Cs2AuBi [Cmcm] was studied in SG4, where its formation energy equals -0.36 eV/atom.
Al6Sb5As [Cm] was studied in DFT-r2SCAN, where its formation energy equals -0.31 eV/atom.
Within r2SCAN+D3(BJ), BiIn2SbTe6 [Cm] is found to have a formation energy of -0.29 eV/atom.
LaPt4ZnGa2 [R-3m] was studied in DFT-PBEsol, where its formation energy equals -0.77 eV/atom.
Hf3Cr2C2N3 [R3m] was studied in MS-B86bl (remark: doubtful: it includes the strain energy of another functional's geometry), where its formation energy equals -0.88 eV/atom.
Within r2SCAN-L, BaLaAgS3 [Cmcm] is found to have a formation energy of -1.89 eV/atom.
BaIn [Pm-3m] was studied in PET-OMat-S (machine-learned potential), where its formation energy equals -0.40 eV/atom.
Within DFT-HSE06, K2Li2HfSe4 [C2/m] is found to have a formation energy of -1.47 eV/atom.
Within DFT-r2SCAN, MgCrCl6 [R-3] (remark: doubtful: it includes the strain energy of another functional's geometry) is found to have a formation energy of -1.44 eV/atom.
Within rev-vdW-DF2, ZrTiSe4 [P2/m] is found to have a formation energy of -1.24 eV/atom.
KAcCl4 [Imma] was studied in DFT-HSE06, where its formation energy equals -2.48 eV/atom.
Within DFT-PBEsol, Ti2W2C3 [R-3m] is found to have a formation energy of -0.36 eV/atom.
RaSb2O6 [P-31m] was studied in DFT-r2SCAN, where its formation energy equals -2.12 eV/atom.
MgBeSnPbAs4 [P1] was studied in PBEsol+D3(BJ) (remark: doubtful: it includes the strain energy of another functional's geometry), where its formation energy equals -0.06 eV/atom.
Within vdW-DF-C09, 1T-NbSe2 is found to have a formation energy of -0.87 eV/atom.
Cr3Co7 [C2/m] was studied in DFT-HSE06 (remark: doubtful: it includes the strain energy of another functional's geometry), where its formation energy equals 1.03 eV/atom.
Within MS1, Ti2MnPt2CuAl2 [P-4m2] is found to have a formation energy of -0.86 eV/atom.
K2PdSe2 [Immm] was studied in DFT-PBEsol, where its formation energy equals -0.89 eV/atom.
Within DFT-r2SCAN, Cu3AsS3Se [Amm2] is found to have a formation energy of -0.27 eV/atom.
Cd2SnGeAs4 [Ama2] was studied in vdW-DF-cx (remark: doubtful: it includes the strain energy of another functional's geometry), where its formation energy equals 0.01 eV/atom.
CaMoF6 [Fm-3m] was studied in LAK (remark: doubtful: it includes the strain energy of another functional's geometry), where its formation energy equals -3.37 eV/atom.
Be2Si2P3Bi [C2] was studied in DFT (LDA), where its formation energy equals -0.15 eV/atom.
Experimentally, YGa (Cmcm) has a formation enthalpy of -140 kJ/mol, or -0.74 eV/atom (powder, high-temperature direct synthesis calorimetry). Within MACE-MPA-0 (machine-learned potential), YGa [Cmcm] is found to have a formation energy of -0.69 eV/atom.
Within SevenNet-l3i5 (machine-learned potential), Sc2Hf3Fe [P63/mmc] is found to have a formation energy of 0.02 eV/atom.
Within DFT-r2SCAN, Mo4Cr3WMn4Mg4 [P-43m] (remark: doubtful) is found to have a formation energy of 0.28 eV/atom.
TlHBr2 [I4/mcm] was studied in DFT (LDA), where its formation energy equals -0.78 eV/atom.
ZnLa2MnO6 [R-3] was studied in DFT-PBEsol, where its formation energy equals -2.66 eV/atom.
Within revTPSS, Fe6GaSn [P-6m2] (remark: doubtful: it includes the strain energy of another functional's geometry) is found to have a formation energy of -0.06 eV/atom.
Within r2SCAN+rVV10, Pb2Al2O5 [Immm] (remark: doubtful: it includes the strain energy of another functional's geometry) is found to have a formation energy of -1.97 eV/atom.
Ru4PtGa5 [P4/mmm] was studied in TM (remark: doubtful: it includes the strain energy of another functional's geometry), where its formation energy equals -0.46 eV/atom.
CsSnSb [P63mc] was studied in TPSS, where its formation energy equals -0.36 eV/atom.
Within AM05, RbNa2Au3BiP [R3m] (remark: doubtful: it includes the strain energy of another functional's geometry) is found to have a formation energy of -0.33 eV/atom.